At the rVV10 level, HfZr<sub>4</sub>S<sub>3</sub>Se<sub>7</sub> (P3m1) shows a shear modulus (Hill average) of 23.00 GPa, a Young's modulus (Hill average) of 57.06 GPa, an elastic constant C11 of 114.4 GPa, an elastic constant C12 of 25.27 GPa and an elastic constant C13 of 11.62 GPa.
According to r2SCAN, LuNiAs (P6<sub>3</sub>/mmc) has a volume of 17.1 Å³ per atom.
According to r2SCAN+SOC, CsNa<sub>2</sub>SbSe<sub>2</sub>S<sub>2</sub> (Fmm2) has a volume of 31.5 Å³ per atom.
According to r2SCAN, BaAsSi (P-6m2) has an energy of formation of -0.60 eV per atom.
At the PBEsol+SOC level, La<sub>2</sub>Co<sub>4</sub>Sb<sub>3</sub>As (Amm2) shows a net moment of 0.34 μB per atom.
At the HSE06 level, ZrTaAlC (P6<sub>3</sub>mc) shows a volume of 15.5 Å³ per atom.
According to r2SCAN, ZnCd4S2Se3 (R3m) (+2% biaxial strain in the (0001) plane) has a volume of 26.8 Å³ per atom.
According to PBEsol, ordered AlP<sub>0.5</sub>Sb<sub>0.5</sub> (P-4m2) ((110)-plane biaxial strain: -2%) has a volume of 24.0 Å³ per atom.
At the CHGNet 0.3.0+D3(BJ) (machine-learned potential) level, YInO3 (Pnma) (-1.5% biaxial strain in the (001) plane) (remark: without LO-TO splitting) shows a top optical phonon of 603 cm⁻¹. Experiment gives unstrained YInO3 (P63cm) a highest zone-centre phonon of 611 cm⁻¹ (powder, 295 K, Raman).
At the r2SCAN level, SrAuIn<sub>2</sub>Ge (I4mm) shows a resistivity at 300 K of 17.6 μΩ cm.
According to LDA, In<sub>3</sub>Ga<sub>2</sub>B<sub>2</sub>P<sub>7</sub> (R3m) (remark: doubtful: it includes the strain energy of another functional's geometry) has an energy of formation of -0.02 eV per atom.
At the MS-PBEl level, perovskite rubidium calcium hydride shows a computed band gap of 4.00 eV.